{"compound": "(100)-oriented ordered Sc0.6In0.4N surface", "space_group": "C2/m", "system": "14.0 Å thick film", "method": "LDA", "electron affinity χ [eV]": 3.6}
{"compound": "In1 Te1", "space_group": "P63/mmc", "system": "2D form, 2L", "method": "PBE+D3(BJ)", "electron affinity χ [eV]": 4.1}
{"compound": "chalcopyrite LiInSe2", "space_group": "I-42d", "system": "neutral In vacancy, 32-atom cell", "method": "PBE+D3", "total magnetization of the cell [μB]": 0.914, "largest local spin magnetic moment μ_spin [μB]": 0.118}
{"compound": "O9 Sr3 Ti2 Zr1", "space_group": "P-3m1", "system": "neutral Sr vacancy (site 2 of 2), vs. pure elements, 30 atoms/cell", "method": "PBE", "remark": "doubtful: it includes the strain energy of another functional's geometry", "defect formation enthalpy ΔHf [eV]": 8.2}
{"compound": "NaCl-type NaH", "method": "PET-OMAD-S (machine-learned potential)", "bulk elastic modulus [GPa]": 22, "measured": "bulk modulus 19.4 GPa (powder, high-pressure X-ray diffraction)"}
{"compound": "Pb1 Se2 Sn1", "space_group": "P4/mmm", "method": "PBEsol", "volume [Å³ per atom]": 27}
{"compound": "beta-Si3N4", "space_group": "P63/m", "system": "neutral N vacancy (site 1 of 2), 28-atom cell, Si-rich", "method": "PBE", "defect formation enthalpy ΔHf [eV]": 3.4}
{"compound": "ordered AlTe0.5Se0.5", "space_group": "R3m", "system": "2D form, 2L", "method": "HSE06", "remark": "doubtful", "electron affinity χ [eV]": 3.5}
{"compound": "(010)-oriented Cd1 Ni1 Pt2 surface", "space_group": "C2/m", "system": "4.1 Å thick film", "method": "LDA", "electron work function [eV]": 5.1}
{"compound": "2H-WTe2", "space_group": "P63/mmc", "method": "PBE+SOC", "hole effective mass mh* harmonically averaged over directions [m_0]": 0.397}
{"compound": "ZrSeTe", "space_group": "P-3m1", "system": "As substituting for Se, 1 in 8", "method": "LDA", "N(E) within ~0.4 eV of EF [states/eV per atom]": 0.281}
{"compound": "S1 Se1 Ti1", "space_group": "P-3m1", "system": "neutral Ti vacancy (next to 6 S), vs. pure elements, 24 atoms/cell", "method": "PBE", "remark": "doubtful: it includes the strain energy of another functional's geometry", "defect formation enthalpy ΔHf [eV]": 7.0}
{"compound": "Nb1 P3 Ta2", "space_group": "Amm2", "method": "PET-OMAD-S (machine-learned potential)", "volume [Å³ per atom]": 15}
{"compound": "(110)-oriented zircon-type ThGeO4 surface", "system": "12.8 Å thick film", "method": "rVV10", "ionization potential (IP) [eV]": 7.2}
{"compound": "(10-10)-oriented WZ GaAs surface", "system": "13.9 Å thick film", "method": "PBEsol", "avg. NN distance rNN [angstrom]": 2.438, "z_max − z_min of the slab's atomic positions [angstrom]": 12.11, "smallest interatomic separation [angstrom]": 2.376}
{"compound": "(100)-oriented ordered Hf0.5Zr0.5O2 surface", "space_group": "I-4m2", "system": "4.0 Å thick film", "method": "HSE06@PBE", "ionization potential (IP) [eV]": 8.3}